Simulation summary

Q: What does DFT (LDA) give for chromic oxide (space group R$\bar{3}$c)?
A: The largest local magnetic moment (spin contribution) is 2.696 Bohr magnetons.
Measurements on Cr2O3 (R-3c) find an ordered moment of 2.8 μB (for Cr, 4.2 K).

Q: What does PET-MAD-S 1.6 (machine-learned potential) give for SiC5 (space group P3m1)?
A: The formation energy from the elements is 0.37 eV atom⁻¹.

Q: What does GFN1-xTB (tight binding) give for TlTi5S8 (space group C2/m) (-1.2% biaxial strain in the (001) plane)?
A: The N(E) within ~0.4 eV of E$_{F}$ is 2.150 states/eV per atom, the energy relative to the unstrained structure is 1.035 meV atom⁻¹ and the average in-plane stress (tensile positive) is -1.130 GPa.

Task: estimate the GFN1-xTB (tight binding) result for ordered W$_{0.5}$Mo$_{0.5}$SSe (space group Cm) (-1% biaxial strain in the (100) plane).
Answer: V/N 17.9 A^3/atom

Q: What does PET-MAD-S 1.6 (machine-learned potential) give for ordered Ta$_{0.5}$Nb$_{0.5}$N (space group P$\bar{6}$)?
A: The bulk modulus is 278 GPa.

Q: What does SevenNet-l3i5 (machine-learned potential) give for manganese thiophosphate (space group C2/m) (remark: not the ground state; doubtful: it includes the strain energy of another functional's geometry)?
A: The formation energy from the elements is -0.41 eV atom⁻¹.

Q: What does DFT (r2SCAN) give for WNb$_{3}$C$_{2}$N$_{2}$ (space group Pm)?
A: The calculated bandgap is 0.00 eV.

Task: estimate the DFT-PBE result for ordered Ti$_{2}$In$_{0.5}$Al$_{0.5}$O (space group P$\bar{6}$m2) (-0.8% biaxial strain in the (10-10) plane).
Answer: unit-cell parameter c 14.10 Å, mass density 5.559 g/cm3, avg. NN distance r$_{NN}$ 2.308 Å, shortest In–neighbor distance in the first coordination shell 2.941 Å, maximum first-shell bond length around indium 3.001 Å and ε$_{zz}$ (z normal to the (10$\bar{1}$0) plane) 0.680 %

Task: estimate the DFT-PBE result for Cd$_{3}$In$_{2}$GeO$_{8}$ (space group Cm).
Answer: shortest O–neighbor distance in the first coordination shell 1.796 Å and maximum first-shell bond length around oxygen 2.286 Å

Q: What does PET-MAD-S 1.6 (machine-learned potential) give for YSc$_{2}$InN$_{4}$ (space group I4/mmm)?
A: The bulk modulus is 182 GPa.

Task: estimate the DFT-PBE result for β-quartz silicon dioxide.
Answer: energy relative to the P1 phase -25.17 meV atom⁻¹

Task: estimate the MACE-MPA-0 (machine-learned potential) result for ilmenite sodium metaantimonate.
Answer: V/N 13.4 A^3/atom
In experiments on it, the volume is 12.92 Å³/atom (diffraction).